Simulation summary

* KNi₂S₂ (space group I4/mmm, no. 139): DFT (r2SCAN) cell volume per atom 18.1 Å³/atom; vs observed: volume = 18.44 Å³/atom (diffraction)
* Sr₂Sb₂O₇ (space group Imma, no. 74): DFT (r2SCAN) cell volume per atom 13.6 Å³/atom
* CaLa₃Pt₂ (space group Pmc2₁, no. 26): DFT (r2SCAN) cell volume per atom 28.6 Å³/atom
* Lu2MnSe4 (space group Fd-3m): DFT (r2SCAN) cell volume per atom 26.6 Å³/atom
* Mg₆ZnMnO₈ (space group P4/mmm, no. 123): r2SCAN+U cell volume per atom 9.6 Å³/atom
* LaZn₃As₃ (space group Pnma, no. 62): r2SCAN+rVV10 cell volume per atom 21.1 Å³/atom; vs observed: volume = 21.41 Å³/atom (296 K, diffraction)
* Nb₃Ge (space group P4₂/n, no. 86), without spin polarization: DFT (r2SCAN) cell volume per atom 17.5 Å³/atom; vs observed: Nb3Ge (Pm-3n): volume = 17.25 Å³/atom (diffraction)
* Ni-diopside (CaNiSi₂O₆): r2SCAN+U cell volume per atom 10.9 Å³/atom; vs observed: volume = 10.88 Å³/atom (diffraction)
* AuNbS₂ (space group P6̄m2, no. 187): DFT (r2SCAN) cell volume per atom 18.8 Å³/atom
* Ti₂S₃ (space group C2/m, no. 12): DFT (r2SCAN) cell volume per atom 17.5 Å³/atom
* BiCl₃ (space group R3m, no. 160): r2SCAN+rVV10 cell volume per atom 28.2 Å³/atom; vs observed: BiCl3 (Pna21): volume = 27.58 Å³/atom (diffraction)
* NiMnSc₂O₆ (space group R3, no. 146): r2SCAN+U cell volume per atom 10.5 Å³/atom
* Ti₈ON₇ (space group Fm3̄m, no. 225): DFT (r2SCAN) cell volume per atom 9.5 Å³/atom
* Sr₂GaN (space group Cmcm, no. 63): DFT (r2SCAN) cell volume per atom 24.5 Å³/atom
* ordered GeSe₀.₂₅S₀.₇₅ (space group P1̄, no. 2): DFT (r2SCAN) cell volume per atom 22.8 Å³/atom
* Cu₃SbTe₄ (space group I4̄2m, no. 121): r2SCAN+rVV10 cell volume per atom 27.4 Å³/atom